| Formula | Space group | Case | expt. | Functional | Remark | Result |
|---|---|---|---|---|---|---|
| A15 Nb3Pt | Pm-3n, no. 223 | P = 6 GPa | - | PBEsol | - | frequency of the lowest Γ-point optical mode (negative values denote imaginary frequencies) 72.50 cm^-1 |
| CN2Sr6Te | P4/mmm, no. 123 | - | - | PBEsol | without LO-TO splitting | top zone-centre optical mode 451 cm^-1 |
| anatase O2Ti | I41/amd, no. 141 | - | highest zone-centre phonon = 639 cm⁻¹ (anatase, powder, Raman) | rigid-ion Morse (force field) | without LO-TO splitting | top zone-centre optical mode 776 cm^-1 |
| KBe2BO3F2 | R32 | - | volume = 11.78 Å³/atom (diffraction) | PBEsol | - | V/N 11.8 Å^3/atom |